First-principles data

- orthorhombic ordered Ba₀.₇₅Ca₀.₂₅Te in Cmmm, +2% biaxial strain parallel to (001): PBEsol V/N 40.1 A^3/atom
- Ba2SrSiO5 in I4/mcm: r²SCAN V/N 16.1 A^3/atom
- monoclinic I4 In1 Na1 Rb2 in P2/m: r²SCAN V/N 44.4 A^3/atom
- monoclinic Co1 Rh1 Ta1 in C2/m: optB86b-vdW V/N 13.8 A^3/atom
- TiNiPtAl in F-43m, at 8 GPa: r²SCAN V/N 13.4 A^3/atom
- orthorhombic Ca2 O3 V1 in Immm, uniaxial strain ∥ [010]: -0.8%: HSE06 V/N 12.3 A^3/atom
- tetragonal Ga1 Ge2 Ni1 Sr1 in I4mm: r2SCAN+rVV10 V/N 18.8 A^3/atom
- monoclinic As3 Ga3 In3 P1 Sb2 in Cm: r2SCAN+D3(BJ)-ATM V/N 26.7 A^3/atom
- monoclinic ordered CdS₀.₂₅Se₀.₇₅ in Pm, +1.6% biaxial strain parallel to (001): r²SCAN V/N 28.3 A^3/atom
- trigonal C1 N3 Ta3 V1 in P3m1: HSE06 V/N 10.3 A^3/atom
- orthorhombic Mo5 Nb6 W1 in Imm2: PBEsol V/N 16.3 A^3/atom
- rock salt strontium monoxide in Fm3̄m: LDA V/N 16.3 A^3/atom; vs observed: volume 17.01 Å³/atom (diffraction)